First-principles data

Compound; Symmetry; System; experiment; Theory; Remark; Result
MnO; P42/mmc; -; MnO (rhombohedrally distorted rocksalt, antiferromagnetic, Fm-3m): ordered moment = 4.55 μB (for Mn, 7.7 K, neutron powder diffraction); rMS-RPBEl; -; "density of states within about 0.4 eV of the Fermi energy 0.449 states/eV per atom; spin polarization P close to the Fermi level 26.99 %; maximum local spin moment 3.542 Bohr magnetons"
hexagonal TaV₃Te₈; P-6m2; neutral native vanadium interstitial, cell size N_atoms = 36; -; DFT (LDA); doubtful; "density of states within about 0.4 eV of the Fermi energy 0.727 states/eV per atom; spin polarization P close to the Fermi level 3.98 %; total magnetization of the cell 5.261 Bohr magnetons; maximum local spin moment 2.317 Bohr magnetons"
orthorhombic Sr₅Ag₃; Fmmm; -; -; DFT (r2SCAN); -; density of states within about 0.4 eV of the Fermi energy 0.676 states/eV per atom
rhombohedral Y₂Rh₃Au; R-3m; -; -; hybrid DFT (HSE06); -; density of states within about 0.4 eV of the Fermi energy 0.613 states/eV per atom
CoAuCuSn3; P-3m1; -; -; DFT (LDA); -; density of states within about 0.4 eV of the Fermi energy 0.517 states/eV per atom
cubic ordered Hf₀.₅Zr₀.₅Ni₂; F-43m; neutral v_{Ni} defect, cell size N_atoms = 24; -; r2SCAN+rVV10; -; density of states within about 0.4 eV of the Fermi energy 0.842 states/eV per atom
SnGeSe3; P-31m; Sb substituting for Sn, 1 in 6; -; DFT (LDA); doubtful: the cells may differ in a second way, such as a distortion that only some of them made, so their differences needn't come from the stated change; density of states within about 0.4 eV of the Fermi energy 0.315 states/eV per atom
tetragonal Cr₃₁Sb; I-4m2; -; -; vdW-DF-cx; -; density of states within about 0.4 eV of the Fermi energy 0.896 states/eV per atom
monoclinic disilicon carbide; P2/m; neutral Cᵢ defect, cell size N_atoms = 24; -; GFN1-xTB (tight binding); doubtful: it relaxed to a cell whose proportions differ from the given one's by over 8%; density of states within about 0.4 eV of the Fermi energy 0.113 states/eV per atom
V3Al; Pm-3n; Re substituting for Al, 12.5% Re; -; DFT-PBEsol; -; density of states within about 0.4 eV of the Fermi energy 1.325 states/eV per atom
Hf4AuGaN2; P-6m2; Al substituting for Ga, 1 in 4; -; r2SCAN+rVV10; -; density of states within about 0.4 eV of the Fermi energy 0.335 states/eV per atom
orthorhombic Nb₄TaIr₁₁; Amm2; dopants close together; -; DFT (r2SCAN); -; density of states within about 0.4 eV of the Fermi energy 0.489 states/eV per atom
Ag3Zn4Al2; C2/m; Pt substituting for Ag (next to 2 Ag, 4 Al and 6 Zn), 1 in 12; -; rev-vdW-DF2; -; density of states within about 0.4 eV of the Fermi energy 0.288 states/eV per atom
hexagonal Ti₅Ge₃; P6₃/mcm; Pt_{Ge} defect, 1 of 12 replaced; -; DFT (r2SCAN); -; density of states within about 0.4 eV of the Fermi energy 0.731 states/eV per atom
tetragonal FeIr₃; P4/mmm; -; -; PBEsol+SOC; -; "density of states within about 0.4 eV of the Fermi energy 1.088 states/eV per atom; maximum local spin moment 2.253 Bohr magnetons; largest magnitude of the atomic orbital moment μ_L 0.103 Bohr magnetons"
Sr3ScIn12; P4/mmm; -; -; HISS; -; density of states within about 0.4 eV of the Fermi energy 0.426 states/eV per atom
tetragonal WPt₉In₂; P4/mmm; Zn_{Pt} defect (site 1 of 4), x_Zn = 5.56%; -; hybrid DFT (HSE06); -; density of states within about 0.4 eV of the Fermi energy 0.347 states/eV per atom
cubic Ni₇Al; Fm-3m; Zn_{Al} defect, 1 of 4 replaced; -; DFT (LDA); -; "density of states within about 0.4 eV of the Fermi energy 1.378 states/eV per atom; spin polarization P close to the Fermi level -32.43 %; total magnetization of the cell 10.43 Bohr magnetons; maximum local spin moment 0.408 Bohr magnetons"
hexagonal ScNi₆P₄; P-6m2; neutral Sc_{Ni} defect (4-fold site), cell size N_atoms = 33; -; hybrid DFT (HSE06); -; density of states within about 0.4 eV of the Fermi energy 0.292 states/eV per atom
hexagonal Sc₂Ni₃Si; P6₃/mmc; -; -; r2SCAN+rVV10; -; density of states within about 0.4 eV of the Fermi energy 0.549 states/eV per atom
monoclinic PdAgF₄; P2₁/c; neutral Pdᵢ defect, cell size N_atoms = 24; -; HSE03; doubtful: the average over energy may be far from the value at the Fermi level itself, and can even change the other way; density of states within about 0.4 eV of the Fermi energy 0.187 states/eV per atom
rhombohedral V₃CrSe₈; R-3m; P_{Se} defect (next to 1 Cr and 2 V), 1 of 16 replaced; -; r2SCAN+rVV10; doubtful: the cells may differ in a second way, such as a distortion that only some of them made, so their differences needn't come from the stated change; "density of states within about 0.4 eV of the Fermi energy 0.439 states/eV per atom; spin polarization P close to the Fermi level 61.99 %; total magnetization of the cell 9.919 Bohr magnetons; maximum local spin moment 2.735 Bohr magnetons"
PdAu3; Pmm2; neutral Au vacancy (site 1 of 3), 32-atom cell; -; DFT (LDA); -; density of states within about 0.4 eV of the Fermi energy 0.397 states/eV per atom
ZrWMo2S8; P3m1; -; -; r2SCAN+rVV10; -; density of states within about 0.4 eV of the Fermi energy 0.137 states/eV per atom
Sc5Si2Bi; Fmmm; Sb substituting for Si, 1 in 8; -; HISS; -; density of states within about 0.4 eV of the Fermi energy 0.765 states/eV per atom
cubic VIrCoGa; F-43m; -; -; DFT (r2SCAN); -; "density of states within about 0.4 eV of the Fermi energy 0.388 states/eV per atom; spin polarization P close to the Fermi level 77.07 %; maximum local spin moment 1.626 Bohr magnetons"
TiMo7; P4/mmm; neutral Mo vacancy (site 3 of 4), 32-atom cell; -; HSE12s; -; density of states within about 0.4 eV of the Fermi energy 0.572 states/eV per atom
Sr4Cu4Sb3As; I4mm; -; -; hybrid DFT (HSE06); -; density of states within about 0.4 eV of the Fermi energy 0.049 states/eV per atom
monoclinic BaIrSO; P2₁/m; -; -; mBEEF; -; density of states within about 0.4 eV of the Fermi energy 0.361 states/eV per atom
tetragonal SrPtGa₆; P4/mmm; neutral Pt_{Ga} defect (5-fold site), cell size N_atoms = 32; -; DFT (r2SCAN); -; density of states within about 0.4 eV of the Fermi energy 0.313 states/eV per atom
hexagonal W₆P₅N; P-62m; -; -; DFT-PBEsol; -; "density of states within about 0.4 eV of the Fermi energy 0.464 states/eV per atom; enthalpy of mixing ΔH_mix from the P-6m2 end members WN and WP 118.0 meV atom⁻¹"
La2RuPt3As4; P-4m2; neutral As vacancy (site 3 of 3), 30-atom cell; -; DFT-PBEsol; -; density of states within about 0.4 eV of the Fermi energy 0.552 states/eV per atom